BaLaMnFeO6 (I-4) by r²SCAN => calculated energy band gap 0.9 eV
CsZnAuS2 (Cmme), start: r²SCAN by GW (G0W0@r2SCAN) => calculated energy band gap 3.3 eV
CsTaN2 (I-42d) by HSE06 => calculated energy band gap 3.2 eV; vs experiment: CsTaN2 (Fd-3m): band gap 2.2 eV (powder, diffuse reflectance)
ordered Cs0.5Rb0.5I (R-3m) by HSE06 => calculated energy band gap 4.8 eV
Al(OH)F2 (Cmm2) by HSE06 => calculated energy band gap 7.0 eV
Cs3InCl6 (P21/c) by DD-RSH-CAM with spin-orbit coupling => calculated energy band gap 7.7 eV
magnesium thioaluminate (Pc) by HSE06 => calculated energy band gap 4.9 eV; vs experiment: MgAl2S4 (Pnma): band gap 4.33 eV (single crystal, 13 K, optical absorption)
LiMnCrF6 (P42nm) by r2SCAN+U => calculated energy band gap 3.2 eV
EuIBr (Pnma) by r2SCAN+rVV10 => calculated energy band gap 1.1 eV
KLuCl4 (P2/c) by r2SCAN+rVV10 => calculated energy band gap 5.8 eV
CsNaHfF6 (R3) by HSE06 => calculated energy band gap 8.8 eV
TlBa2NbO6 (R-3) by r2SCAN+rVV10 => calculated energy band gap 2.7 eV
Cs2PdTe2 (Immm) by HSE06 => calculated energy band gap 1.3 eV
aluminium nitride (F-43m) by r²SCAN => calculated energy band gap 3.9 eV; vs experiment: band gap 5.34 eV (zincblende)
Hg4O2BrF (C2) by HSE06 => calculated energy band gap 2.5 eV
rocksalt calcium sulphide by HSE06 => calculated energy band gap 3.4 eV; vs experiment: band gap 4.41 eV
Tl2HgGeSe4 (I-42m) by r²SCAN => calculated energy band gap 1.1 eV; vs experiment: band gap 1.28 eV (tetragonal I-42m, 300 K, optical absorption)
Al2AsTe (R-3m) by HSE06 => calculated energy band gap 1.5 eV
Sc3Ti2GeSi2 (Cmcm) by GGA-PBE => calculated energy band gap 0.0 eV
Ra2AcTaO6 (R3) by r2SCANh => calculated energy band gap 4.6 eV
CsSnF3 (Cmcm) by rev-vdW-DF2 => calculated energy band gap 2.6 eV
TlCrF3 (C2221) by r2SCAN+U => calculated energy band gap 1.8 eV
Ba2ZnAs2 (Ibam) by HSEsol => calculated energy band gap 1.1 eV
TiFe6Al6 (Immm) by r²SCAN => calculated energy band gap 0.0 eV